Simulation summary

Calculations on scandium niobate (ScNbO4) [No. 88] with GGA-PBEsol yield a ρ of 5.195 g/cm³, a ⟨d_NN⟩ of 1.930 Å, an a-axis lattice constant of 4.980 Å, a lattice parameter c of 10.41 Å and an average distance from Sc to its 8 nearest neighbors of 2.214 Å.

With GGA-PBEsol, we obtain for Sb_W (next to 6 Se) in a sheet of W4Se7S (25% Sb-doped) (remark: doubtful) a total spin moment m_s of the cell of 0.920 μ_B and a maximum local spin moment of 0.188 μ_B.

With GGA-PBE, we obtain for NbVO4 [No. 14] (remark: doubtful: it includes the strain energy of another functional's geometry) a ΔE_f of -2.53 eV per atom.

Calculations on a (101) film of bismuth oxytelluride (Bi2O2Te) (thickness ≈ 8 Å, indices referred to the ordered cell) with GGA-PBEsol yield a VBM depth below vacuum of 4.18 eV.

With GGA-PBE, we obtain for NbTa2Hf2CN4 [No. 8] a volume per atom of 11.4 A^3/atom.

With MACE-MPA-0 (machine-learned potential), we obtain for neutral Vac_Nb in NbTaS2Te2 [No. 187] (24-atom simulation cell, with respect to the elemental phases) (remark: doubtful: it includes the strain energy of another functional's geometry) a formation energy of 2.09 eV.

Calculations on CaPbHfTiO6 [Pm] with GGA-PBEsol (remark: doubtful) yield a m_e* of 0.98 m₀.

With GGA-PBE, we obtain for Si4Ge2CSn [No. 156] a density of states N(E) averaged over approximately E_F ± 0.4 eV of 0.167 states/eV per atom.

With GGA-PBE, we obtain for N_O (site 8 of 8) in ZrHf3O8 [No. 1] (sublattice concentration 1/16) a total spin moment m_s of the cell of 1 μ_B and a maximum local spin moment of 0.592 μ_B.

Calculations on the (001) surface of monoclinic CoSb2 [P21/c] (11.5 Å film) with GGA-PBEsol yield an E_surf of 0.99 J/m².

With DFT-LDA, we obtain for the (11-20) surface of Sn2GeSi [P3m1] (6.4 Å film, hydrogen-capped) a VBM depth below vacuum of 5.04 eV.

With DFT-LDA, we obtain for SnZrS4 [No. 10] (remark: doubtful: it includes the strain energy of another functional's geometry) a ΔE_f of -1.01 eV per atom.

Calculations on a (1 0 0)-oriented surface of BZO (BaZrO3) [No. 140] (11.9 Å thick layer) with r2SCAN+D3(BJ)-ATM yield a theoretical minimum vertical band gap of 4.100 eV. When bulk BaZrO3 (cubic perovskite, Pm-3m) is measured, the smallest direct gap is 4.89 eV (UV-visible transmittance).

Calculations on the (010) surface of SiO2 [Pna21] (10.6 Å film) with HSE06@PBE yield a VBM depth below vacuum of 9.39 eV. When SiO2 (amorphous) is measured, the ionisation energy is 9.4 eV.

With GGA-PBEsol, we obtain for Zn2Mg3O5(0 0 1) [No. 71] (7.5 Å thick layer) an E_surf of 2.19 J/m².

Calculations on Al3Sc2YN6 [No. 8] with DFT-LDA (remark: doubtful: it includes the strain energy of another functional's geometry) yield an alloy formation enthalpy from the C2/m parent compounds YSc5N6 and YAl5N6 of 112.1 meV/atom.